DFT results

| compound | symmetry | case | functional | remark | result | observed |
|---|---|---|---|---|---|---|
| MgYCu₂ | Fm-3m, No. 225 | - | PET-MAD-S 1.6 (machine-learned potential) | - | ΔHf -0.19 eV per atom | - |
| Rb₃AgTe | P6₃/m, No. 176 | on the lattice of Cs3AgTe | HSE | without LO-TO splitting | highest Γ-point phonon frequency 128 1/cm | - |
| Nb₂W₂VC₅ | P3m1, No. 156 | - | GGA-PBEsol | - | volume 10.5 Å³ per atom | - |
| InGa3NP2As | Pmm2 | +3% biaxial strain in the (001) plane | GGA-PBEsol | without LO-TO splitting | highest Γ-point phonon frequency 537 1/cm | - |
| NiPtSb2 | P-3m1 | - | SevenNet-0 (machine-learned potential) | - | bulk modulus B0 123 GPa | - |
| Ta₃V₂CN₄ | P-6m2, No. 187 | - | vdW-DF2 | doubtful: it includes the strain energy of another functional's geometry | ΔHf -1.02 eV per atom | - |
| beta-Mg2P2O7 | C2/m | - | HISS | - | volume 10.6 Å³ per atom | volume 10.69 Å³/atom (diffraction) |
| MnAl12 | Im-3 | - | GGA-PBEsol | - | lattice parameter a 7.421 angstrom; mass per unit volume 3.078 g/cc; average distance from each atom to its closest neighbor 2.648 angstrom | a = 7.5 Å (1/0 cubic approximant) |
| Li₅AgSb₂O₈ | P-4, No. 81 | - | r²SCAN | - | θD^el 286.2 K | - |
| Au₆In | P4/mmm, No. 123 | - | r²SCAN | - | mass per unit volume 15.88 g/cc; average distance from each atom to its closest neighbor 2.822 angstrom; lattice parameter a 4.037 angstrom; lattice constant c 8.322 angstrom; mean bond length between the In site and its 12 nearest neighbours 2.946 angstrom | - |
| Hf₂ZrVZn₂Ga₂ | C222, No. 21 | - | HISS | - | calculated bandgap energy 0.00 eV | - |
| TaNbSi₃C₅ | P3m1, No. 156 | at 4.5 GPa | LDA | - | volume 11.4 Å³ per atom | - |